| Compound | Space group | Case | expt. | Functional | Remark | Result |
|---|---|---|---|---|---|---|
| Hf₃Se (hafnium selenide) | Cmcm, No. 63 | (110) facet, t_film = 10.1 Å | - | HISS | - | WF 3.65 eV |
| NaLiMnI4 | I-4 | - | - | HSE06 | - | enthalpy of formation -1.25 eV atom⁻¹ |
| intermetallic WPd₄Au | Pmmm, No. 47 | (110) facet, t_film = 6.8 Å | - | r²SCAN | - | surface energy γ 1.65 J/m² |
| SrMg₃C₈ (strontium magnesium carbide) | Cm, No. 8 | - | - | LDA | doubtful: it includes the strain energy of another functional's geometry | enthalpy of mixing ΔH_mix from the C2/m end members MgC₂ and SrC₂ 62.61 meV atom⁻¹ |
| PbCd₂SeTe₂ | Cm, No. 8 | (010) facet, t_film = 4.5 Å | - | PBEsol | - | ionization potential 5.36 eV |
| NaTl3Cu4Te2O12 | C2/m | Sb substituting for Cu, 1 in 8 | - | PBE0 | not the ground state | theoretical largest spacing between adjacent energy levels near the Fermi level 0.897 eV; theoretical highest occupied to lowest unoccupied eigenvalue gap 0.653 eV; total magnetization of the cell 6 μ_B; largest single-site spin moment (m_max) 0.729 μ_B |
| chalcopyrite CuInS₂ | - | - | band gap 1.53 eV (bulk) | HSE06 | - | theoretical largest spacing between adjacent energy levels near the Fermi level 1.315 eV; theoretical highest occupied to lowest unoccupied eigenvalue gap 1.315 eV |
| InGaZnO4 (indium gallium zinc oxide) | R3m, rhombohedral | erbium replacing indium, 1 out of 4 | undoped InGaZnO4 (R-3m): band gap 3.27 eV (powder, optical gap) | HSE06 | doubtful | theoretical largest spacing between adjacent energy levels near the Fermi level 3.262 eV |
| Ru4CuAl5 | - | (110) film, about 9 Å thick ({310} on the underlying cubic axes) | - | PBEsol | - | density of states within about 0.2 eV of the Fermi energy 0.702 states/eV per atom |
| intermetallic Mn₂CoAl | F-43m, No. 216 | Hg_Al center, 1 out of 8 | - | BEEF-vdW | doubtful: the moment doesn't fit the electron count, so bands are partly filled on this k-mesh | total magnetization of the cell 59.46 μ_B; largest single-site spin moment (m_max) 3.286 μ_B |
| CsCl-type CoSi | - | - | - | LDA | - | density of states within about 0.4 eV of the Fermi energy 0.691 states/eV per atom; spin polarization near the Fermi level -37.37 %; largest single-site spin moment (m_max) 0.515 μ_B |
| Fe₆Ga₂B (iron gallium boride) | P31m, No. 157 | - | - | r²SCAN | - | unit-cell parameter a 6.433 Å; unit-cell parameter c 2.915 Å |